Compound & Symmetry & Theory & Result & experimental value \\
\hline
Ba₄MgHgP₄ & Cm & r2SCAN+rVV10 & theoretical minimum vertical gap between the valence and conduction bands 0.87 eV & - \\
Zn₂C & Fm3̄m & DFT-r2SCAN & theoretical minimum vertical gap between the valence and conduction bands 0.08 eV & - \\
LaOF & Pnma & DFT-HSE06 & theoretical minimum vertical gap between the valence and conduction bands 6.56 eV & - \\
RbSbF₆ & R3̄ & DFT-HSE06 & theoretical minimum vertical gap between the valence and conduction bands 8.11 eV; density 2.65 g/cm3; signed distance to the hull of all other phases (positive above) -273 meV atom⁻¹ & - \\
Ruddlesden-Popper SrLa₂Al₂O₇ & I4/mmm & DFT-HSE06 & theoretical minimum vertical gap between the valence and conduction bands 4.68 eV & - \\
Na2ZnIn2S5 & P-1 & DFT-HSE06 & theoretical minimum vertical gap between the valence and conduction bands 2.63 eV & - \\
K₂MnCl₅ & P4/mmm & r2SCAN+U+rVV10 & theoretical minimum vertical gap between the valence and conduction bands 1.18 eV & - \\
K₄BaTe₃ & I4/mcm & DFT-PBE & theoretical minimum vertical gap between the valence and conduction bands 1.28 eV & - \\
MgSnBr4 & C2/m & DFT-HSE06 & theoretical minimum vertical gap between the valence and conduction bands 3.51 eV & - \\
LiGaSi₂N₄ & Pc & DFT-HSE06 & theoretical minimum vertical gap between the valence and conduction bands 5.55 eV; density 3.96 g/cm3; signed distance to the hull of all other phases (positive above) 0 meV atom⁻¹ & - \\
Ba2ZnSe2F2 & P-4m2 & r2SCANh & theoretical minimum vertical gap between the valence and conduction bands 2.89 eV; density 5.44 g/cm3; signed distance to the hull of all other phases (positive above) 22 meV atom⁻¹ & - \\
RbRuO4 & Pnma & DFT-r2SCAN & theoretical minimum vertical gap between the valence and conduction bands 0.08 eV & - \\
LiSiBO4 & I-4 & DFT-HSE06 & theoretical minimum vertical gap between the valence and conduction bands 9.00 eV; density 2.77 g/cm3 & - \\
MoSbCl₈ & Immm & r2SCAN+U+rVV10 & theoretical minimum vertical gap between the valence and conduction bands 0.36 eV & - \\
CaMnO3 & R-3c & DFT-HSE06 & theoretical minimum vertical gap between the valence and conduction bands 2.57 eV & CaMnO3 (Pnma): band gap = 1.55 eV (onset of optical conductivity) \\
Li₄MgP₂ & R3̄m & DFT-HSE06 & theoretical minimum vertical gap between the valence and conduction bands 2.07 eV & - \\
RbAgS & P63/mmc & DFT-HSE06 & theoretical minimum vertical gap between the valence and conduction bands 1.43 eV & - \\
CsFe(CO₃)₂ & P3̄ & DFT-r2SCAN & theoretical minimum vertical gap between the valence and conduction bands 1.82 eV & - \\
NaLi₄Cl₅ & C2/m & DFT-HSE06 & theoretical minimum vertical gap between the valence and conduction bands 7.38 eV & - \\
KNa₃O₂ & I4̄2d & DFT-HSE06 & theoretical minimum vertical gap between the valence and conduction bands 3.27 eV; density 2.41 g/cm3; signed distance to the hull of all other phases (positive above) 52 meV atom⁻¹ & - \\
Na₃Mn₂Sb₃O₁₂ & P1 & r2SCAN+U & theoretical minimum vertical gap between the valence and conduction bands 2.29 eV & - \\
WOCl₄ & I4 & r2SCAN+rVV10 & theoretical minimum vertical gap between the valence and conduction bands 2.26 eV & - \\
RbLa₂TaO₆ & P3̄1m & DFT-HSE06 & theoretical minimum vertical gap between the valence and conduction bands 4.88 eV; density 4.75 g/cm3 & - \\
CsGeCl₃ & P2₁/m & HSEsol & theoretical minimum vertical gap between the valence and conduction bands 4.70 eV; density 3.10 g/cm3; signed distance to the hull of all other phases (positive above) -18 meV atom⁻¹ & CsGeCl3 (hexagonal): density = 3.15 g/cm³ (298 K) \\
KCuMnS₂ & I4̄m2 & DFT-r2SCAN & theoretical minimum vertical gap between the valence and conduction bands 2.25 eV & - \\
Ba₃CdZr₄O₁₂ & R3 & DFT-r2SCAN & theoretical minimum vertical gap between the valence and conduction bands 3.49 eV & - \\
Ga₃Al₂As₅ & I4̄m2 & DFT-HSE06 & theoretical minimum vertical gap between the valence and conduction bands 1.83 eV & Al0.40Ga0.60As (alloy, F-43m): band gap = 1.92 eV (film, 296 K, band-edge photoluminescence peak energy, composition by AES) \\
NaZnAlAs₂ & I4̄m2 & DFT-HSE06 & theoretical minimum vertical gap between the valence and conduction bands 1.51 eV & - \\
CsTlAg2Se2 & P-3m1 & DFT-HSE06 & theoretical minimum vertical gap between the valence and conduction bands 1.04 eV & - \\
Ra₃(PO₄)₂ & R3̄m & DFT-r2SCAN & theoretical minimum vertical gap between the valence and conduction bands 6.10 eV & - \\
K₂Li₂Mg₃H₁₀ & I4/mmm & DFT-r2SCAN & theoretical minimum vertical gap between the valence and conduction bands 4.77 eV & - \\
SrAl2O4 & Pc & DFT-HSE06 & theoretical minimum vertical gap between the valence and conduction bands 5.64 eV & SrAl2O4 (P21): band gap = 6.5 eV \\